MACE-MPA-0 (machine-learned potential) predicts that GeO₈SiSn₂ (#10) (+1.5% equibiaxial strain in (001)) has a cell volume per atom of 11 Å³ per atom.
PBE gives CdZn3S4 (P3m1) (+0.75% biaxial strain in the (10-10) plane) a cell volume per atom of 22 Å³ per atom.
PET-OMat-S (machine-learned potential) gives GePd₄Si₃ (#6) (+1.2% equibiaxial strain in (001)) a cell volume per atom of 16 Å³ per atom.
GFN1-xTB (tight binding) gives AsIn₄P₃ (#8) a cell volume per atom of 27 Å³ per atom.
PBEsol gives wurtzite GaN (at 3 gigapascals) a cell volume per atom of 12 Å³ per atom. Experiment gives GaN (P63mc) at ambient pressure a volume of 11.52 Å³/atom (diffraction).
PBE gives CsI (Fm-3m) (+3% biaxial strain in the (001) plane) a cell volume per atom of 64 Å³ per atom. In experiments on unstrained CsI (Pm-3m), the volume is 47.62 Å³/atom (diffraction).
PBEsol gives Co₉NbTaTi (#99) (+1.5% equibiaxial strain in (110)) a cell volume per atom of 12 Å³ per atom.
PBEsol predicts that MgOS (#160) has a cell volume per atom of 14 Å³ per atom.
PBEsol predicts that half-Heusler MnNiSb (#216) has a cell volume per atom of 16 Å³ per atom. As measured, it has a volume of 17.23 Å³/atom (diffraction).
EAM (force field) predicts that Mo₂Ta₂W (#107) (+1.5% equibiaxial strain in (001)) has a cell volume per atom of 17 Å³ per atom.
LDA gives Co₆MnNi (#123) (remark: doubtful) a cell volume per atom of 10 Å³ per atom.
PBEsol gives GePt₃Si₂Ti₃ (#189) (+1% equibiaxial strain in (0001)) a cell volume per atom of 15 Å³ per atom.